Simulation summary

- VCrB₇C (Pm, monoclinic): WC E_form -0.27 eV/atom
- Sc₄Mn₇Al (P3̄m1, trigonal), -3% uniaxial strain along [11-20]: PET-OMAD-S (machine-learned potential) ΔE vs. the undeformed cell 5.356 meV atom⁻¹, uniaxial stress (+ tensile, − compressive) -4.191 GPa
- crednerite (CuMnO₂): DFT (PBEsol) magnetic moment per atom 1.00 μ_B/atom
- Mn₄Ta₂O₉ (P3̄c1, trigonal): PBE+U maximum site-projected spin moment 4.610 μB; vs expt.: ordered moment 4.8 μB (trigonal corundum-derived, for Mn, 1 K, powder neutron diffraction)